Simulation summary

O3-NaCoO2 (space group R-3m), +1% uniaxial strain along [1-100]
functional: DFT-PBEsol
remark: doubtful
direction-averaged hole mass mh (harmonic mean): 4.383 m_0

Sn3SiO8 (space group Pmm2)
functional: SCAN
direction-averaged hole mass mh (harmonic mean): 1.679 m_0

Al₂As₂InP (space group No. 119), P = 2 GPa
functional: DFT-PBEsol
direction-averaged hole mass mh (harmonic mean): 0.214 m_0

iron orthotantalate (space group No. 22)
functional: DFT-PBEsol
remark: doubtful
direction-averaged hole mass mh (harmonic mean): 1.368 m_0

Zr3HfO8 (space group Pmm2), +3% uniaxial strain along [001]
functional: RPBE
direction-averaged hole mass mh (harmonic mean): 1.302 m_0

alpha-lithium metaaluminate
functional: DFT-PBE
direction-averaged hole mass mh (harmonic mean): 1.808 m_0

indium(II) selenide, nanosheet, uniaxially strained by +4% along a shortest lattice vector, transverse dimensions unchanged
functional: DFT-PBEsol
direction-averaged hole mass mh (harmonic mean): 0.673 m_0
E(ε) − E(0): 6.773 meV per atom
uniaxial stress as force per unit width (positive for tension): 1.074 N/m

Ga8PAs7 (space group Cm)
functional: PBE+D3(BJ)
remark: doubtful: the gap is so narrow that the bands may be inverted
direction-averaged hole mass mh (harmonic mean): 0.050 m_0

AsMg₂RbS (space group No. 119)
functional: DFT-PBE
remark: doubtful
direction-averaged hole mass mh (harmonic mean): 1.417 m_0

In2GeSiO7 (space group Cm)
functional: optB88-vdW
remark: doubtful
direction-averaged hole mass mh (harmonic mean): 1.738 m_0

CdSSeZn (space group No. 156)
functional: DFT-PBE
direction-averaged hole mass mh (harmonic mean): 0.307 m_0

SnTiSi2O8 (space group Pmmm)
functional: mBJ
direction-averaged hole mass mh (harmonic mean): 2.104 m_0

Mg2HfSnO6 (space group R3)
functional: DFT-r2SCAN
remark: doubtful
direction-averaged hole mass mh (harmonic mean): 2.441 m_0

GeIn₂O₇Sn (space group No. 8)
functional: DFT-PBE
direction-averaged hole mass mh (harmonic mean): 2.049 m_0

BaO₆PbTi₂ (space group No. 38)
functional: PBEsol+U
remark: doubtful
direction-averaged hole mass mh (harmonic mean): 1.315 m_0

Bi₂CaMg₂ (space group No. 164), under uniaxial strain of -1.5% in the [0001] direction
functional: DFT-r2SCAN
direction-averaged hole mass mh (harmonic mean): 0.147 m_0
E(ε) − E(0): 1.320 meV per atom
uniaxial normal stress (compression negative): -0.925 GPa
experiment: unstrained Bi2CaMg2 (P-3m1): hole mass 0.46 m_e (single crystal, density-of-states mass from room-temperature Seebeck and Hall data)